Q: What does HSE give for Pd5Re (space group Cmmm) (-1.2% biaxial strain in the (001) plane)?
A: The V/N is 14.5 Å3/atom.

In the lab, W (Im-3m) shows a volume of 15.85 Å³/atom (diffraction).
Task: estimate the OFR2 result for wolfram (space group Cccm).
Answer: V/N 16.2 Å3/atom

Q: What does r2SCAN-L give for Au2Mo (space group Immm)?
A: The V/N is 17.0 Å3/atom.

Task: estimate the GGA-PBEsol result for SnFe2Sr3O9 (space group P-3m1).
Answer: V/N 11.8 Å3/atom